Computed values

Q: What does DFT (PBEsol) give for Ba2 Ir1 O8 Rh1 Sr2 (space group Amm2)?
A: The density is 7.211 g/cm³, the average nearest-neighbor distance ⟨dNN⟩ is 2.157 Å, the a is 5.571 Å, the b is 5.571 Å, the length of lattice vector c is 12.96 Å and the average distance from Rh to its 6 nearest neighbors is 2.010 Å.

Task: estimate the DFT (PBE) result for Al2 As2 Ga3 P1 Sb2 (space group Cm).
Answer: density 4.487 g/cm³, average nearest-neighbor distance ⟨dNN⟩ 2.494 Å, a 21.59 Å, b 4.162 Å, length of lattice vector c 5.881 Å and β angle of the conventional unit cell 105.7 degrees

Q: What does DFT (PBEsol) give for Al1 Ga1 O3 (space group R32)?
A: The density is 5.262 g/cm³, the average nearest-neighbor distance ⟨dNN⟩ is 1.896 Å, the a is 4.891 Å, the length of lattice vector c is 13.23 Å and the average distance from Ga to its 6 nearest neighbors is 1.997 Å.

Q: What does DFT (r2SCAN) give for Hf1 O14 Sn1 Ti2 Y4 (space group C2/m)?
A: The density is 5.969 g/cm³, the average nearest-neighbor distance ⟨dNN⟩ is 2.049 Å, the a is 12.56 Å, the b is 7.263 Å, the length of lattice vector c is 7.255 Å and the β angle of the conventional unit cell is 125.1 degrees.

Q: What does DFT (PBE) give for ZrHf2C2N (space group C2)?
A: The density is 10.80 g/cm³, the average nearest-neighbor distance ⟨dNN⟩ is 2.310 Å, the average distance from N to its 6 nearest neighbors is 2.325 Å and the average distance from C to its 6 nearest neighbors is 2.315 Å.

Task: estimate the DFT (PBE) result for In3AlN4 (space group Pm).
Answer: density 6.081 g/cm³, average nearest-neighbor distance ⟨dNN⟩ 2.041 Å, a 5.616 Å, b 3.450 Å, length of lattice vector c 6.025 Å and β angle of the conventional unit cell 90.23 degrees

Q: What does DFT (PBE) give for ordered Sn0.375Ge0.625 (space group P-43m)?
A: The density is 5.247 g/cm³, the average nearest-neighbor distance ⟨dNN⟩ is 2.597 Å, the a is 6.106 Å, the average distance from Sn to its 4 nearest neighbors is 2.677 Å and the average distance from Ge to its 4 nearest neighbors is 2.626 Å.

Q: What does DFT (PBEsol) give for Cs1 K1 Se3 (space group Cm)?
A: The density is 4.143 g/cm³, the average nearest-neighbor distance ⟨dNN⟩ is 2.812 Å, the a is 11.16 Å, the b is 7.594 Å, the length of lattice vector c is 7.733 Å and the β angle of the conventional unit cell is 90.78 degrees.

Task: estimate the DFT (PBEsol) result for O9 Ru1 Sr3 Zr2 (space group P-3m1).
Answer: density 5.758 g/cm³, average nearest-neighbor distance ⟨dNN⟩ 2.169 Å, a 5.725 Å, length of lattice vector c 7.014 Å and average distance from Zr to its 6 nearest neighbors 2.056 Å

Q: What does DFT (PBE) give for InBN2 (space group Cm)?
A: The density is 6.167 g/cm³, the average nearest-neighbor distance ⟨dNN⟩ is 1.743 Å, the a is 11.18 Å, the b is 2.995 Å, the length of lattice vector c is 5.513 Å and the β angle of the conventional unit cell is 116.3 degrees.

Q: What does DFT (PBE) give for Ta2VB6 (space group R-3m)?
A: The density is 9.970 g/cm³, the average nearest-neighbor distance ⟨dNN⟩ is 1.964 Å, the a is 5.311 Å, the length of lattice vector c is 9.772 Å, the average distance from V to its 12 nearest neighbors is 2.401 Å and the average distance from Ta to its 12 nearest neighbors is 2.408 Å.

Q: What does DFT (PBEsol) give for C1 N2 Nb1 Ta1 V1 (space group Pm)?
A: The density is 9.452 g/cm³, the average nearest-neighbor distance ⟨dNN⟩ is 2.052 Å, the a is 5.104 Å, the b is 5.651 Å, the length of lattice vector c is 5.104 Å and the β angle of the conventional unit cell is 119.5 degrees.

Q: What does DFT (PBEsol) give for ordered GaP0.5As0.5 (space group Pmn2_1)?
A: The density is 4.779 g/cm³, the average nearest-neighbor distance ⟨dNN⟩ is 2.376 Å, the a is 3.912 Å, the b is 6.770 Å, the length of lattice vector c is 6.439 Å and the average distance from Ga to its 4 nearest neighbors is 2.402 Å.

Q: What does DFT (PBE) give for Al1 B6 In1 P4 Sb4 (space group Cm)?
A: The density is 4.824 g/cm³, the average nearest-neighbor distance ⟨dNN⟩ is 2.064 Å, the a is 10.94 Å, the b is 6.678 Å, the length of lattice vector c is 8.139 Å and the β angle of the conventional unit cell is 108.7 degrees.

Q: What does DFT (PBE) give for Ge4 N8 Si1 Sn1 (space group R3m)?
A: The density is 6.206 g/cm³, the average nearest-neighbor distance ⟨dNN⟩ is 1.919 Å, the a is 5.907 Å, the length of lattice vector c is 14.59 Å, the average distance from Si to its 4 nearest neighbors is 1.841 Å and the average distance from Sn to its 4 nearest neighbors is 2.119 Å.

Q: What does DFT (PBE) give for Hf1 S2 Si2 Zr1 (space group Imma)?
A: The density is 6.363 g/cm³, the average nearest-neighbor distance ⟨dNN⟩ is 2.605 Å, the a is 5.001 Å, the b is 5.002 Å, the length of lattice vector c is 16.27 Å and the average distance from Zr to its 9 nearest neighbors is 2.750 Å.

Task: estimate the DFT (PBE) result for γ′-AlNi3 (space group Pm-3m).
Answer: density 7.435 g/cm³, average nearest-neighbor distance ⟨dNN⟩ 2.522 Å, a 3.566 Å, average distance from Ni to its 12 nearest neighbors 2.522 Å and average distance from Al to its 12 nearest neighbors 2.522 Å
When it is measured, the density is 7.4 g/cm³ (L12) and a = 3.57 Å (property table).

Task: estimate the DFT (PBEsol) result for Cd1 Cl2 I2 Rb2 (space group I4/mmm).
Answer: density 4.098 g/cm³, average nearest-neighbor distance ⟨dNN⟩ 2.944 Å, a 5.287 Å, length of lattice vector c 17.63 Å, ⟨dNN⟩ for Cl 2.644 Å and ⟨dNN⟩ for I 2.887 Å

Task: estimate the DFT (PBEsol) result for Al1 Bi1 Ga3 Sb3 (space group Pmm2).
Answer: density 5.705 g/cm³, average nearest-neighbor distance ⟨dNN⟩ 2.663 Å, a 4.371 Å, b 8.766 Å, length of lattice vector c 6.157 Å and average distance from Ga to its 4 nearest neighbors 2.668 Å

Task: estimate the DFT (PBEsol) result for Se (space group Pm-3m).
Answer: density 6.061 g/cm³, average nearest-neighbor distance ⟨dNN⟩ 2.786 Å and average distance from Se to its 6 nearest neighbors 2.787 Å
Measurements on Se (phase not stated) find a density of 4.79 g/cm³ (one of several solid forms).

Q: What does DFT (r2SCAN) give for Cd3Hg3Be2Zn4S12 (space group Cm)?
A: The density is 5.157 g/cm³, the average nearest-neighbor distance ⟨dNN⟩ is 2.327 Å, the a is 6.747 Å, the b is 11.68 Å, the length of lattice vector c is 13.10 Å and the β angle of the conventional unit cell is 90.12 degrees.

Q: What does DFT (PBEsol) give for ordered HgTe0.5Se0.5 (space group P-4m2)?
A: The density is 7.943 g/cm³, the average nearest-neighbor distance ⟨dNN⟩ is 2.716 Å, the average distance from Te to its 4 nearest neighbors is 2.799 Å and the average distance from Se to its 4 nearest neighbors is 2.689 Å.

Q: What does DFT (PBE) give for ordered Si0.125Ge0.875 (space group P-43m)?
A: The density is 4.740 g/cm³, the average nearest-neighbor distance ⟨dNN⟩ is 2.465 Å, the a is 5.728 Å, the average distance from Ge to its 4 nearest neighbors is 2.485 Å and the average distance from Si to its 4 nearest neighbors is 2.450 Å.

Task: estimate the DFT (PBE) result for Zn3CdS2Se2 (space group Fmm2).
Answer: density 4.750 g/cm³, average nearest-neighbor distance ⟨dNN⟩ 2.425 Å, a 8.053 Å, b 8.095 Å, length of lattice vector c 11.38 Å and average distance from Cd to its 4 nearest neighbors 2.604 Å